DFT results

r²SCAN run on (102)-oriented AgZn2GaO4 surface (I-42m) finished: surface energy = 1.07 J/m²
HSEsol run on Ba14Ag14Sb13N (P3) finished: volume = 30.1 Å³ per atom
r2SCAN+U run on Ni7MnO8 (Fm-3m) finished: density = 6.59 g/cm³, energy above competing phases = 11 meV/atom
r²SCAN run on Ba2ZnO2Te (P4/mbm), (001) surface finished: surface energy = 0.52 J/m²
r²SCAN run on Ti4GaC2 (R-3m) finished: bulk modulus = 105 GPa
HSEsol run on AgCd26Se26At (F-43m) finished: calculated band gap = 1.15 eV
r2SCAN+rVV10 run on LiBiGa6O12 (R-3) finished: formation energy = -1.77 eV per atom
G0W0@r2SCAN run on Na2Ba3O4 (P-3m1) finished: calculated band gap by G0W0 = 4.69 eV
r²SCAN run on Sc12Co6In (Im-3), elements: metals (remark: another defect is cheaper) finished: energy of the cheapest swap of two unlike atoms = 2.23 eV
r²SCAN run on Ca2TiO3 (P63/mmc) finished: formation energy = -2.93 eV per atom
HSE run on LaAl3O6 (C2/c) finished: magnetic moment = 0.00 μB per atom
r²SCAN run on Ti2IrTl (I4/mmm) finished: volume = 18.0 Å³ per atom
r2SCAN+rVV10 run on (101)-oriented BaGeN2 surface (I-42d) finished: surface energy = 1.22 J/m²
r²SCAN run on CaCo3 (Cmcm) (remark: the magnetic order is undecided) finished: largest atomic moment = 1.98 μB, magnetisation = 0.00 T, size of the spin polarisation at Fermi level = 0.00 %, lead of parallel spins over the best other order = -1 meV per magnetic atom
r²SCAN run on (100)-oriented NiZnAs surface (P-43m), spin polarisation off finished: work function = 4.54 eV
HSE run on MgAl2Se4 (Pc) finished: calculated band gap = 3.76 eV
r²SCAN run on In4Sb2S9 (P-3c1) finished: volume = 23.5 Å³ per atom
r²SCAN run on CuZn2Al (Pmm2) finished: energy above competing phases = 74 meV/atom, cohesive energy = 2.66 eV/atom, states at Fermi level = 0.22 per eV per atom
r²SCAN run on NaCu3Pd4O12 (Im-3) finished: magnetic moment = 0.00 μB per atom
r²SCAN run on UCo15Ga16 (Fm-3m), (100) surface finished: surface energy = 1.43 J/m²
r2SCAN+rVV10 run on Ta4WMo2As2 (I4/mmm) finished: magnetic moment = 0.00 μB per atom
r²SCAN run on melilite-type Ca2ZnSi2O7 finished: volume = 12.7 Å³ per atom; vs expt.: volume = 12.80 Å³/atom (diffraction)
r²SCAN run on Y3AlC3 (Pnma) finished: bulk modulus = 117 GPa
HSE run on PrClF2 (P21/m) (remark: 4f levels left out) finished: calculated band gap = 6.81 eV